Calculated properties

We ran DFT-LDA on antimony sulfobromide [Pnma] and found that its volume per atom is 24.7 A^3/atom. Measurements on it find a volume of 26.01 Å³/atom (diffraction).
When ZrLi₂TeO₆ [R3] is calculated with revTPSS, the electron band mass is 0.77 mₑ.
We ran r2SCAN meta-GGA on GeSc₂Se₂Te₂ [I4̄m2] ((001) in-plane biaxial strain of +1.6%) and found that its strain energy is 5.947 meV/atom and its avg. in-plane stress (+ = tension) is 2.221 GPa.
When ordered MoSe₀.₂₅Te₁.₇₅ [P3m1] is calculated with PBE0@PBE, the theoretical band gap Eg is 1.52 eV.
We ran HSE03 on BiAlSc₂O₆ [R3] (100% unlike-species pairs, R3 ordering) and found that its theoretical band gap Eg is 3.38 eV.
We ran GGA-PBE on Ba₄RbSb₃O [I4/mcm] ((001) in-plane biaxial strain of -1%) and found that its theoretical band gap Eg is 0.93 eV.
We ran r2SCAN meta-GGA on Cu3Au-type Ni₃Pt and found that its formation energy per atom is -0.09 eV atom⁻¹.
We ran GGA-PBEsol on GeSiCSn [Pmm2] and found that its electronic density of states near the Fermi level (within about 0.2 eV) is 0.284 states/eV per atom and its Fermi velocity averaged over the Fermi surface is 8.246 10⁵ m/s.
We ran PET-OMAD-S (machine-learned potential) on SnSi5 [Imm2] (-1% biaxial strain in the (001) plane) and found that its volume per atom is 21.8 A^3/atom.
We ran GGA-PBEsol on NiPdIr₂Ge₄ [Pm] and found that its ⟨d⟩ from the Ir site to its 10 NNs is 2.671 Å.
We ran GGA-PBEsol on CdSiH₃F₃ [Pmmm] and found that its electronic density of states near the Fermi level (within about 0.2 eV) is 0.090 states/eV per atom.
When Li4TiO4 [Cmcm] is calculated with GGA-PBEsol, the lattice parameter a is 7.891 Å, the lattice constant b is 7.375 Å, the length of lattice vector c is 6.109 Å, the crystallographic density Dx is 2.608 g/cc and the mean NN distance is 1.878 Å.